With rigid-ion Morse (force field), we obtain for tetragonal perovskite TiBaO3 (remark: doubtful; without LO-TO splitting) a highest phonon wavenumber at q = 0 (without LO–TO splitting) of 644 cm-1. Measurements on it find a highest zone-centre phonon of 515 cm⁻¹ (single crystal, Raman).
With DFT-PBEsol, we obtain for HfSiC2 in P63mc, hexagonal (+1% biaxial strain in the (10-10) plane) a lowest optical-branch frequency at the BZ center (negative for an imaginary mode) of 43.77 cm-1.
With DFT-PBE, we obtain for the sodium lithium selenide NaLiSe in F-43m, cubic an electron effective mass m* of 0.26 m_0.
Calculations on Zr3GeO8 in I-42m (+2.4% biaxial strain in the (001) plane) with DFT (LDA) yield an atomic volume of 10.9 Å3/atom. Measurements on unstrained Zr3GeO8 (I-42m) find a volume of 10.91 Å³/atom (diffraction).
Calculations on Co2Ni intermetallic in Cm, monoclinic with DFT (r2SCAN) yield a formation energy of -0.02 eV per atom.
With PBE0@PBE, we obtain for a 2D sheet of indium gallium telluride InGa5Te6 (+2.4% biaxial strain in its plane) a calculated VBM–CBM gap of 2.64 eV.
With RPBE, we obtain for the zirconium titanium hydride ZrTiH2 in Pmmm, orthorhombic (+3% uniaxial strain along [010], other dimensions held) a DOS within ~0.2 eV of EF of 0.636 states/eV per atom, a mean carrier speed at the Fermi energy of 2.643 10⁵ m/s, a strain energy of 5.668 meV/atom and a longitudinal stress in uniaxial tension (+) or compression (−) of 4.845 GPa.
Calculations on γ-GaSe in R3m (+3% biaxial strain in the (0001) plane, other dimensions held) with PBE+D3(BJ) yield a calculated smallest valence-to-conduction band gap at the same k-point of 0.249 eV. As measured, unstrained GaSe (R3m) has a band gap of 2.0 eV.
Calculations on the nickel germanide Ni2Ge in P63/mmc, hexagonal (at 5 GPa) with DFT-PBEsol yield a DOS within ~0.2 eV of EF of 0.590 states/eV per atom.
With rigid-ion Morse (force field), we obtain for B4 MgO a structural energy difference relative to the R-3m form of 81.22 meV/atom.
Calculations on In2PAs in P3m1, trigonal with DFT (LDA) yield an atomic volume of 26.3 Å3/atom.
With DFT (r2SCAN), we obtain for the niobium vanadium nitride NbVN2 in Pmm2, orthorhombic a lowest optical-branch frequency at the BZ center (negative for an imaginary mode) of 262.1 cm-1.
With DFT-PBEsol, we obtain for the barium copper chromium fluoride Ba2CuCrF8 in Fmmm, orthorhombic (+1.5% biaxial strain in the (100) plane) (remark: doubtful) a DOS within ~0.4 eV of EF of 0.405 states/eV per atom and a spin polarization P close to the Fermi level of 51.10 %.
Calculations on TaNbSb2 in Imm2 with DFT-PBE (remark: without LO-TO splitting) yield a highest phonon wavenumber at q = 0 (without LO–TO splitting) of 225 cm-1.
Calculations on Cd2SSe in P3m1, trigonal (on the lattice of Hg2SSe) with DFT-PBE yield a calculated VBM–CBM gap of 0.59 eV.
Calculations on Ga3CdZn2Sc3O12 in Cm, monoclinic (-3% uniaxial strain along [010], other dimensions held) with DFT-PBEsol yield a strain energy of 8.970 meV/atom and a longitudinal stress in uniaxial tension (+) or compression (−) of -8.026 GPa.
With PET-MAD-S 1.6 (machine-learned potential), we obtain for 2H-Ge a second-order elastic constant C44 of 30.95 GPa.
With DFT (r2SCAN), we obtain for In3Al3PAs5 in P3m1 a Voigt–Reuss–Hill shear modulus of 36.39 GPa, a Young's modulus (Voigt–Reuss–Hill average) of 92.68 GPa, a second-order elastic constant C11 of 122.8 GPa, a second-order elastic constant C12 of 43.40 GPa and a second-order elastic constant C13 of 36.28 GPa.
With AM05, we obtain for auricupride (Cu3Au) a formation energy of -0.04 eV per atom. When it is measured, the formation enthalpy is -26.8 kJ/mol (L12).
With PBE+D4, we obtain for BiSbO2Te2 in Cmmm (at 3 GPa) a DOS within ~0.2 eV of EF of 0.341 states/eV per atom.
With DFT-PBEsol, we obtain for the praseodymium copper oxide Pr2CuO4 in I4/mmm, tetragonal a formation energy of -2.76 eV per atom.
With PET-OMat-S (machine-learned potential), we obtain for Mo2Ti2CN3 in P3m1, trigonal a bulk modulus of 285 GPa.
With DFT (LDA), we obtain for Mn6GaSn intermetallic in P-6m2, hexagonal (no spin) (remark: doubtful: it includes the strain energy of another functional's geometry) an energy referenced to the solution from a ferromagnetic initial guess of 48.59 meV per Mn atom.
Calculations on the gadolinium gallium aluminum oxide GdGa2AlO6 in Cm, monoclinic with MACE-MPA-0 (machine-learned potential) yield a lowest optical-branch frequency at the BZ center (negative for an imaginary mode) of 62.99 cm-1.
With LAK, we obtain for 3C-SiC in F-43m (remark: doubtful: it includes the strain energy of another functional's geometry) a structural energy difference relative to the R3m form of -0.30 meV/atom.
With DFT (LDA), we obtain for In2GaP2As in P3m1, trigonal a formation energy of -0.25 eV per atom.
Calculations on PbGe in F-43m with DFT-PBE yield a formation energy of 0.23 eV per atom.
With GW (G₀W₀@PBEsol), we obtain for the lanthanum yttrium aluminum oxide LaYAl2O6 in R32, rhombohedral (+1% biaxial strain in the (0001) plane) a calculated smallest valence-to-conduction band gap at the same k-point of 7.036 eV.
With PBE0, we obtain for Zn2PCl in P3m1, trigonal a calculated smallest valence-to-conduction band gap at the same k-point of 0.979 eV.
Calculations on MoRuN in I-4m2 with DFT (r2SCAN) yield an atomic volume of 11.7 Å3/atom.
Calculations on ceria (CeO2) in Fm-3m, cubic (+3% uniaxial strain along [111]) with DFT-PBE yield an atomic volume of 13.7 Å3/atom. In experiments on unstrained CeO2 (Fm-3m), the volume is 13.19 Å³/atom (295 K, diffraction).
Calculations on the sodium manganese arsenide NaMnAs in P4/nmm, tetragonal (+2.4% biaxial strain in the (110) plane) with DFT-PBE yield a max. atomic spin moment ms of 3.340 Bohr magnetons. Measurements on unstrained NaMnAs (P4/nmm) find an ordered moment of 4.01 μB (for Mn, at 14 K, by neutron diffraction).